Simulation summary

trigonal HfZr2C3 (space group P3m1, #156) (+1.6% biaxial (0001) strain at constant perpendicular cell length) was studied in PBEsol, where its min. optical phonon freq. at Γ (imag. as negative) equals 77.14 cm⁻¹.
Experimentally, unstrained CuAlO2 (P63/mmc) has a = 2.858, c = 11.293 Å (diffraction). Experimentally, unstrained CuAlO2 (rhombohedral, R-3m) has a density of 5.104 g/cm³ (X-ray). Within r2SCAN, 2H-copper aluminum oxide (-1% equibiaxial strain in (11-20)) is found to have a lattice constant a of 2.826 Å, a c lattice constant of 11.20 Å, a calculated density of 5.213 g/cm^3, a ⟨d_NN⟩ of 1.857 Å, a shortest bond length from Cu to its first coordination sphere of 1.848 Å and a maximum distance from Cu to its first-shell neighbors of 1.848 Å.
triclinic VRuCoPt (space group P-1, #2) was studied in HSEsol, where its density of states within about 0.4 eV of the Fermi energy equals 0.381 states/eV per atom.
tetragonal strontium zirconate was studied in evGW0@r2SCAN, where its calculated energy band gap equals 5.7 eV.
Within LDA, rhombohedral Mg3CdTeS3 (space group R3m, #160) is found to have a directionally averaged hole effective mass (harmonic mean) of 0.548 m0 and an alloy formation enthalpy from the P-43m parent compounds Mg3CdTe4 and Mg3CdS4 of 38.38 meV per atom.
In experiments on unstrained In2S3 (beta, I41/amd), the highest zone-centre phonon is 368 cm⁻¹ (300 K, Raman). Within r2SCAN, In2S3 (space group R-3c) (+4.5% shear strain between [0001] and [1-100]) (remark: without LO-TO splitting) is found to have a top zone-centre optical mode of 353 cm⁻¹.
orthorhombic SrPbSn2O6 (space group Imm2, #44) was studied in HISS, where its calculated energy band gap equals 3.4 eV.
Within PBEsol, In2Al3As4P (space group R3m) is found to have a C13 of 37.04 GPa, a C33 of 130.1 GPa, a C44 of 30.11 GPa, a Poisson's ratio (Voigt–Reuss–Hill average) of 0.281, an empirically estimated Vickers hardness of 5.206 GPa and a longitudinal sound velocity v_l (polycrystalline) of 5.083 km s⁻¹.
As measured, Bi0.5Na0.5TiO3 (alloy, R3c) has a static permittivity of 302.6 (ceramic, at 1 kHz). tetragonal sodium bismuth titanate (space group P4mm, #99) was studied in PBEsol (remark: doubtful: two programs disagree under PBEsol), where its static ε_r equals 51.
In experiments on AuAl (β), the formation enthalpy is -77.4 kJ/mol, or -0.401 eV/atom. Within vdW-DF-C09, AuAl (space group Pnma) (remark: doubtful: it relaxed to a cell whose proportions differ from the given one's by over 8%) is found to have a formation energy per atom of -0.4 eV atom⁻¹.
CdAlAsS (space group R3m) was studied in TASK, where its directionally averaged hole effective mass (harmonic mean) equals 0.344 m0.
defect chalcopyrite cobalt thiogallate was studied in HSE06, where its calculated energy band gap equals 3.0 eV.
Within HSE06, orthorhombic MgCd2Zn2S5 (space group Imm2, #44) (-1% equibiaxial strain in (001)) is found to have a calculated energy band gap of 2.7 eV.
trigonal RaPbTeO6 (space group P312, #149) was studied in PBEsol, where its formation energy per atom equals -1.5 eV atom⁻¹.
monoclinic InGaSe2Te (space group Cm, #8) (-2.25% biaxial (001) strain at constant perpendicular cell length) was studied in HSE06+D3(BJ) (remark: doubtful: the run may have ended in a false, metastable or unconverged electronic or spin state), where its calculated direct band gap equals 0.208 eV.
GeSi3 (space group I-42d) (-1.5% uniaxial strain along [100]) was studied in HSE06, where its volume equals 21 Å3/atom.